Simulation summary

Task: estimate the r2SCAN+U result for CuF4Zn [C2/m].
Answer: bulk modulus K 111 GPa

Task: estimate the DFT (r2SCAN) result for CuV3Zn [P4/nmm].
Answer: ΔH_f -0.03 eV atom⁻¹

Q: What does DFT (r2SCAN) give for beta-molybdenum digermanide (spin-orbit: if heavy)?
A: The 300 K resistivity of 8-nm-wide square nanowires from r2SCAN, corrected for spin-orbit interaction where applicable is 38.7 μΩ-cm.

Task: estimate the r2SCANh result for N6TiZn3Zr2 [Pna21].
Answer: theoretical minimum direct band gap 3.95 eV and theoretical density 5.45 g/cm^3

Task: estimate the DFT (r2SCAN) result for Al2Ga2Ge3Os4 [P-4c2].
Answer: cell volume per atom 14.8 A^3/atom

Task: estimate the DFT (r2SCAN) result for the (111) surface of Ca6CuSn2N [Fm-3m].
Answer: surface energy γ 0.67 J/m2

Q: What does hybrid DFT (HSE06) give for C9CaN18Na12Sr2 [P-3m1]?
A: The theoretical band gap is 4.36 eV.

Q: What does hybrid DFT (HSE06) give for AgSbO3 (silver metaantimonate) [F-43m]?
A: The theoretical minimum direct band gap is 1.99 eV.
In the lab, AgSbO3 (Fd-3m) shows a band gap of 2.3 eV (powder, spectroscopic ellipsometry).

Task: estimate the DFT (r2SCAN) result for BeNa6O4 [P63mc].
Answer: theoretical density 2.75 g/cm^3, signed distance to the hull of all other phases (positive above) 26 meV/atom and cohesive energy (E_coh) 3.63 eV atom⁻¹

Task: estimate the hybrid DFT (HSE06) result for Na2S7 [Pbcn].
Answer: net magnetization 0.00 μB per atom

Task: estimate the r2SCAN+U result for O7TiV2 [C2].
Answer: ΔH_f -2.54 eV atom⁻¹

Q: What does DFT (r2SCAN) give for CaInO2 [P4/mmm]?
A: The theoretical density is 5.42 g/cm^3, the cohesive energy (E_coh) is 4.65 eV atom⁻¹ and the total DOS at the Fermi energy is 0.196 per eV per atom.

Q: What does DFT (r2SCAN) give for Al2CaSi2 [P-3m1]?
A: The ΔH_f is -0.36 eV atom⁻¹.

Task: estimate the DFT (r2SCAN) result for Ta4CN3 [P-6m2].
Answer: cell volume per atom 10.9 A^3/atom

Task: estimate the hybrid DFT (HSE06) result for BaGeSr [Pnma] (temperature: 300) (remark: k-mesh untested).
Answer: phonon thermal conductivity in the direction of highest conductivity at 300 K from HSE06 Boltzmann transport calculations 1.05 W/m-K, HSE06-BTE average κ_lat at 300 K with no isotope scattering 0.95 W/m-K, 300 K lattice thermal conductivity (LTC) along a from the Peierls–Boltzmann equation using HSE06 0.81 W/m-K, κ_L along b at 300 K (BTE, HSE06) 1.05 W/m-K and lattice part of the thermal conductivity parallel to c at 300 K (Boltzmann transport theory, HSE06 hybrid DFT) 0.96 W/m-K

Q: What does hybrid DFT (HSE06) give for Al3As4InSeZn [R3m]?
A: The theoretical energy gap including spin-orbit interaction is 1.53 eV and the signed distance to the hull of all other phases (positive above) is 22 meV/atom.